Computed values

We ran HSE on In<sub>4</sub>Al<sub>3</sub>As<sub>4</sub>P<sub>3</sub> (space group #160) and found that its calculated smallest direct gap is 1.247 eV.
We ran HSE on Al$_3$Pd$_2$U (space group P6/mmm) (remark: not the ground state) and found that its formation energy is -0.91 eV per atom.
We ran HSE on LaMnGe (space group #129) (uniaxial [001] strain of +2%) and found that its mean density of states in a window of roughly ±0.2 eV centred on E<sub>F</sub> is 0.400 states/eV per atom, its spin polarization around the Fermi energy is -58.80 % and its largest atomic spin magnetic moment is 3.982 μB. Measurements on unstrained LaMnGe (P4/nmm) find an ordered moment of 3.58 μB (for Mn, 2 K, neutron powder diffraction).
We ran PBEsol+DMFT on HfTiSi (space group #129) and found that its maximum dynamically screened moment of a d shell in the paramagnetic state is 0.260 μB, its maximum short-time (τ = 0) d-shell moment is 1.653 μB and its QP mass enhancement is 1.220.
We ran evGW0@r²SCAN on C<sub>8</sub>H<sub>18</sub>N<sub>2</sub>O<sub>4</sub> (space group #12) (at p = 4 GPa) and found that its calculated E<sub>g</sub> is 8.20 eV.
When Ge<sub>7</sub>Si<sub>6</sub>C (space group #160) (at p = 4 GPa) is calculated with GFN1-xTB (tight binding), the mean density of states in a window of roughly ±0.4 eV centred on E<sub>F</sub> is 0.100 states/eV per atom.
When TiCr2 (space group Fd-3m) (-2.4% uniaxial strain along [111]) is calculated with PET-OMAD-S (machine-learned potential), the total energy per atom referenced to zero strain is 3.771 meV/atom and the axial stress under uniaxial loading (tensile positive) is -3.892 GPa.
We ran HSE on InGaS<sub>3</sub> (space group #169) (-1% (0001) biaxial strain) and found that its cell volume per atom is 23.8 Å^3/atom.
We ran GGA-PBEsol on Nb<sub>2</sub>InO<sub>6</sub> (space group #12) (at p = 4 GPa) and found that its cell volume per atom is 12.8 Å^3/atom.
We ran GGA-PBEsol on Sr2FeTaO6 (space group P4/mmm) (+2% biaxial strain in the (001) plane) and found that its cell volume per atom is 12.6 Å^3/atom. Measurements on unstrained Sr2FeTaO6 (P21/c) find a volume of 12.57 Å³/atom (diffraction).
When FeAu9Zn2 (space group P4/mmm) is calculated with r²SCAN, the magnetization M is 0.28 μB per atom.
When HgCdSeTe (space group P3m1) (+2.4% uniaxial strain along [1-100], other dimensions held) is calculated with Stillinger-Weber (force field), the total energy per atom referenced to zero strain is 4.072 meV/atom and the axial stress under uniaxial loading (tensile positive) is 1.747 GPa.
We ran HSE06+D3 on C<sub>10</sub>H<sub>16</sub>N<sub>2</sub>S<sub>2</sub> (space group #2) (at p = 1 GPa) and found that its calculated smallest direct gap is 3.491 eV.
We ran AM05 on ZnGeO<sub>3</sub> (space group #155) (constrained to the NiGeO<sub>3</sub> lattice) and found that its calculated E<sub>g</sub> is 1.93 eV.
We ran PBEsol+DMFT on Co<sub>2</sub>NiAl<sub>5</sub> (space group #166) and found that its maximum dynamically screened moment of a d shell in the paramagnetic state is 0.664 μB, its maximum short-time (τ = 0) d-shell moment is 1.527 μB and its QP mass enhancement is 2.041.
When TiMnPd<sub>6</sub> (space group #123) is calculated with HSE12s, the calculated E<sub>g</sub> is 0.00 eV.
We ran MS-PBEl on Zr<sub>2</sub>RuPt<sub>3</sub>Si<sub>4</sub> (space group #115) (at p = 10 GPa) and found that its cell volume per atom is 15.2 Å^3/atom.
We ran DD-RSH-CAM on CaB2O3F2 (space group P31m) and found that its calculated smallest direct gap is 11.35 eV.
When NpRh<sub>2</sub>Ge<sub>2</sub> (space group #139) is calculated with r²SCAN+SOC, the magnetization M is 0.83 μB per atom.
We ran PET-MAD-S 1.6 (machine-learned potential) on TiRu<sub>8</sub> (space group #139) and found that its VRH shear modulus G is 104.7 GPa, its Young's modulus (Voigt–Reuss–Hill average) is 274.7 GPa, its elastic stiffness constant C<sub>11</sub> is 393.8 GPa, its elastic stiffness constant C<sub>12</sub> is 139.1 GPa, its elastic stiffness constant C<sub>13</sub> is 196.8 GPa and its elastic stiffness constant C<sub>33</sub> is 338.9 GPa.
We ran rev-vdW-DF2 on H<sub>2</sub>Zn<sub>2</sub>O<sub>3</sub> (space group #164) and found that its elastic stiffness constant C<sub>33</sub> is 86.85 GPa, its elastic stiffness constant C<sub>44</sub> is 16.72 GPa and its Voigt-Reuss-Hill Poisson ratio ν<sub>VRH</sub> is 0.311.
We ran GGA-PBEsol on Cd<sub>5</sub>Mg<sub>2</sub>Se<sub>2</sub>Te<sub>5</sub> (space group #160) and found that its CBM effective mass is 0.10 mₑ.
We ran WC on Sn3S2Te (space group P-3m1) and found that its calculated E<sub>g</sub> is 0.00 eV.
When C<sub>20</sub>H<sub>10</sub>N<sub>4</sub>S<sub>2</sub> (space group #2) (at p = 1 GPa) is calculated with r²SCAN+D3(BJ), the calculated smallest direct gap is 0.955 eV.